Calculated properties

Q: What does HSE06@PBE give for rhombohedral CdCl₂ (cadmium(II) chloride) (space group R3̄m) (under uniaxial strain of +1% in the [112̄0] direction)?
A: The calculated E_gap is 4.69 eV.
When unstrained CdCl2 (R-3m) is measured, the band gap is 6.4 eV (single crystal, near-normal-incidence reflectance).

Task: estimate the PET-OMAD-S (machine-learned potential) result for tetragonal BaNbAg₂Sb₄ (space group P4mm).
Answer: E_form -0.24 eV per atom

Task: estimate the DFT-LDA result for cubic ordered Zr₀.₇₅Ti₀.₂₅O₂ (space group P4̄3m).
Answer: E_form -3.73 eV per atom

Task: estimate the WC result for tetragonal PbHfO₃ (lead hafnate) (space group P4mm).
Answer: mean atomic volume 14.2 Å3/atom
When PbHfO3 (Pbam) is measured, the volume is 13.97 Å³/atom (diffraction).

Task: estimate the PBE0@PBE result for α-boron.
Answer: calculated E_gap 2.53 eV
As measured, B (β-rhombohedral, R-3m) has a band gap of 1.56 eV.

Q: What does rVV10 give for monoclinic ordered W₀.₅Mo₀.₅O₃ (space group Pm) (under uniaxial strain of +1.2% in the [010] direction) (remark: without LO-TO splitting)?
A: The highest Γ-point phonon frequency is 1001 cm⁻¹.

Q: What does HSE06 hybrid DFT give for rhombohedral Sr₃VMnO₈ (space group R3m)?
A: The net magnetic moment μ is 0.15 Bohr magnetons per atom.

Task: estimate the rev-vdW-DF2 result for 1T-chromium disulfide.
Answer: mean atomic volume 16.8 Å3/atom

Q: What does DFT (PBE) give for tetragonal ordered Cd₀.₅Hg₀.₅S (space group P4/mmm) (constrained to the MgHgS₂ lattice)?
A: The density of states within about 0.2 eV of the Fermi energy is 0.253 states/eV per atom, the Fermi velocity averaged over the Fermi surface is 5.209 10⁵ m/s, the Hill-averaged shear modulus GH is 29.34 GPa, the Hill-averaged Young's modulus is 79.43 GPa, the elastic stiffness c11 is 131.3 GPa and the elastic stiffness c12 is 73.78 GPa.

Q: What does rVV10 give for rhombohedral ordered Sn₀.₂Ge₀.₈Se₀.₂Te₀.₈ (space group R3m) (biaxial ε∥ = -2.4%, (0001) plane)?
A: The lattice constant c is 57.19 angstrom, the density is 5.762 g/cm^3, the ⟨dNN⟩ is 2.844 angstrom, the shortest center-to-vertex distance in the Se coordination polyhedron is 2.840 angstrom, the distance from selenium to the furthest atom in its first coordination sphere is 3.211 angstrom and the lattice strain perpendicular to the (0001) planes is 2.985 %.

Q: What does DFT (PBE) give for Cu7In3 (space group C2)?
A: The mean atomic volume is 15.2 Å3/atom.
Experimentally, Cu7In3 (P-1) has a volume of 14.67 Å³/atom (diffraction).

Task: estimate the PET-OMat-S (machine-learned potential) result for rhombohedral HfSi₄C₅ (space group R3m).
Answer: bulk modulus K 188 GPa